First-principles data

ScBeB (space group P-6m2, No. 187) was studied in r2SCAN+rVV10, where its volume per atom equals 11.8 Å3/atom.

WMoS4 (space group Cm) was studied in r2SCAN+rVV10, where its volume per atom equals 18.2 Å3/atom.

Within rev-vdW-DF2, SnBrCl (space group Pnma, No. 62) is found to have a volume per atom of 28.3 Å3/atom.

TcN (space group P63/mmc) was studied in r²SCAN, where its volume per atom equals 9.6 Å3/atom.

Within r²SCAN, Sr2SnSiO6 (space group Fm-3m, No. 225) is found to have a volume per atom of 11.4 Å3/atom.

Within r2SCAN+rVV10, Ba2Mg3Zn (space group R-3m, No. 166) is found to have a volume per atom of 31.1 Å3/atom.

Within r2SCAN+rVV10, Cs2SbBr6 (space group Fm-3m) is found to have a volume per atom of 34.8 Å3/atom.

Within GGA-PBEsol, LiCaHg (space group Imm2, No. 44) is found to have a volume per atom of 23.8 Å3/atom.

Within r2SCAN+rVV10, Zr2PCl2 (space group R-3m, No. 166) is found to have a volume per atom of 21.4 Å3/atom.

Within r²SCAN, KAlBr4 (potassium tetrabromoaluminate) (space group Pnna, No. 52) is found to have a volume per atom of 34.4 Å3/atom.

beta-lithium metatitanate was studied in r²SCAN, where its volume per atom equals 8.8 Å3/atom. Experimentally, Li2TiO3 (C2/c) has a volume of 8.86 Å³/atom (diffraction).

Within r2SCAN+rVV10, HgCdGeTe4 (space group I-4) is found to have a volume per atom of 32.7 Å3/atom.

Si7AsH7 (space group Pm, No. 6) was studied in r2SCAN+rVV10, where its volume per atom equals 14.8 Å3/atom.

Within vdW-DF3-opt2, SnBiAsTe (space group P-3m1, No. 164) is found to have a volume per atom of 30.3 Å3/atom.

Ba2LaInO5 (space group Pna21) was studied in r²SCAN, where its volume per atom equals 17.8 Å3/atom.

KZnAs (space group P6_3/mmc, No. 194) was studied in r²SCAN, where its volume per atom equals 26.2 Å3/atom. When KZnAs (P63/mmc) is measured, the volume is 26.43 Å³/atom (diffraction).